DFT results

When BaCaLi2P2 [P-3m1, #164] is calculated with MACE-MPA-0 (machine-learned potential), the V/N is 22.1 Å^3/atom. We ran DFT (PBEsol) on O4SnZr [I-4m2, #119] and found that its E_form is -2.57 eV per atom. We ran DFT-LDA on BaCu3O6Sr2 [C2/m, #12] (remark: doubtful: it includes the strain energy of another functional's geometry) and found that its E_form is -2.01 eV per atom. We ran r2SCAN meta-GGA on B2NP [P3m1, #156] ((11-20) plane strained biaxially by +3%) and found that its lattice parameter a is 2.948 Å, its length of lattice vector c is 5.003 Å, its density ρ is 2.999 g/cm³, its mean nearest-neighbour distance is 1.712 Å, its shortest P–X distance (X in the first shell) is 1.858 Å and its first-shell P bond distance (max.) is 2.041 Å. We ran DFT (PBEsol) on V4As2CN [P-3m1] and found that its bulk elastic modulus is 222 GPa. We ran WC on AlN4Sc3 [C2/m, #12] and found that its computed minimum direct energy gap is 1.282 eV. When Ag2Ca3 [P-3m1, #164] is calculated with PET-MAD-S 1.6 (machine-learned potential), the E_form is -0.20 eV per atom. When CdHg2MgSSe3 [Pm, #6] is calculated with PET-OMat-S (machine-learned potential), the bulk elastic modulus is 45 GPa. When Ag3Na3Sb2 [R-3m, #166] (-1% [0001] uniaxial strain) is calculated with MACE-MPA-0 (machine-learned potential), the strain energy is 0.408 meV/atom and the axial stress under uniaxial loading (tensile positive) is -0.479 GPa. We ran DFT (PBEsol) on CdKSb [P6_3/mmc, #194] and found that its E_form is -0.36 eV per atom. We ran HSE06+D3(BJ) on black elemental phosphorus (-0.75% [100] uniaxial strain) and found that its V/N is 17.5 Å^3/atom. In experiments on unstrained P (Cmce), the volume is 19.03 Å³/atom (293 K, diffraction). We ran rigid-ion Morse (force field) on h-BN-type magnesium monoxide (pressurized to 2 GPa) and found that its V/N is 11.1 Å^3/atom. Experimentally, MgO (Fm-3m) at ambient pressure has a volume of 9.28 Å³/atom (77 K, diffraction). We ran DD-RSH-CAM on HgMgS2 [P3m1, #156] (+2.25% [1-100] uniaxial strain) and found that its computed minimum direct energy gap is 1.968 eV. We ran vdW-DF-cx on MgSi [Pnma, #62] and found that its E_form is -0.07 eV per atom. When BiI6Li2Na [R3, #146] ((0001) plane strained biaxially by -1.5%) is calculated with AM05, the strain energy is 1.488 meV/atom and the mean biaxial stress (tension positive) is -0.422 GPa. When PPbTa [P4/nmm, #129] is calculated with WC, the mean density of states in a window of roughly ±0.2 eV centred on E_F is 0.448 states/eV per atom. We ran PBEsol+D3 on AgK2NaO2 [I4/mmm, #139] and found that its m_h* (harmonic average over directions) is 2.124 mₑ. We ran PET-OMat-S+D3(BJ) (machine-learned potential) on CdHgZn4Te6 [P3m1] and found that its bulk elastic modulus is 44 GPa. We ran rVV10 on phosphorus(III) fluoride [Ama2, #40] (pressurized to 1.5 GPa) and found that its lowest q = 0 optical phonon frequency ν_opt (minus sign if imaginary) is 68.71 cm-1. We ran DFT (PBEsol) on BeSeTeZn [R3m, #160] and found that its E_form is -0.53 eV per atom. We ran DFT-LDA on CuAu-ordered InGaP2 [P-4m2] (+1% uniaxial strain along [001]) and found that its computed VBM–CBM gap is 0.68 eV. Experiment gives unstrained InGaP2 (phase not stated) a band gap of 1.86 eV (lattice-matched to GaAs; varies with ordering). When bismuth oxytelluride [I4/mmm, #139] is calculated with MACE-MPA-0 (machine-learned potential), the V/N is 20.6 Å^3/atom. We ran HSE06+D3(BJ) on Br6Ca2Pb [C2/m, #12] (under biaxial strain of +2.4% in the (001) plane, other dimensions fixed) (remark: without LO-TO splitting) and found that its highest Γ-point phonon frequency is 225 cm-1. We ran PET-MAD-S 1.6+D3(BJ) (machine-learned potential) on AlAs3Ga2 [P3m1, #156] and found that its V/N is 22.5 Å^3/atom. When CuGa2LiSe4 [I-42m, #121] is calculated with PET-OMat-S (machine-learned potential), the V/N is 23.0 Å^3/atom. We ran LAK on GaIn3N4 [Pmn2_1, #31] and found that its computed VBM–CBM gap is 0.79 eV. We ran HSE06 hybrid DFT on Ag2Au2Ca2GeSi3 [C2, #5] and found that its E_form is -0.37 eV per atom. We ran BLYP on AlGeNb2Si [Imm2, #44] (remark: doubtful: it relaxed to a cell whose proportions differ from the given one's by over 8%) and found that its E_form is -0.15 eV per atom. When In2K3RbSb2 [Pm, #6] is calculated with HSE06 hybrid DFT, the computed VBM–CBM gap is 0.54 eV. When AuBaSn [P6_3/mmc, #194] is calculated with MACE-MPA-0 (machine-learned potential), the elastic stiffness c44 is 19.65 GPa, the ν (Hill average) is 0.287, the polycrystalline P-wave velocity is 2.684 km/s, the transverse elastic wave velocity in the polycrystal is 1.468 km/s and the Debye temperature Θ_D from the average sound velocity is 152.2 K. We ran optB88-vdW on F6NaScSr [P312, #149] (remark: without LO-TO splitting) and found that its highest Γ-point phonon frequency is 494 cm-1. We ran DFT (PBEsol) on LiNbO3-type magnesium metasilicate and found that its lowest q = 0 optical phonon frequency ν_opt (minus sign if imaginary) is 271.6 cm-1, its average high-frequency dielectric constant is 3.352, its average lattice thermal conductivity at 300 K is 20.09 W/(m K), its κ_L perpendicular to c at 300 K is 20.40 W/(m K), its κ_ph ∥ c at 300 K is 19.49 W/(m K) and its average κ_L at 300 K (isotopically pure) is 20.41 W/(m K). Measurements on MgSiO3 (Pbca) find an electronic permittivity of 2.69 (along b, 60 K, polarised infrared reflectance). Measurements on MgSiO3 (enstatite, Pbca) find a thermal conductivity of 4.34 W/(m K) (293 K) and a thermal conductivity of 4.47 W/(m K) (293 K).